Calculated properties

formula & space group & system & measured & functional & calculated lowest direct bandgap [eV] \\
\hline
orthorhombic Ta₂O₅ & No. 65 & under biaxial strain of -1.5% in the (001) plane & unstrained Ta2O5 (Amm2): band gap = 4.0 eV (powder, diffuse reflectance) & DFT (PBE) & 2.743 \\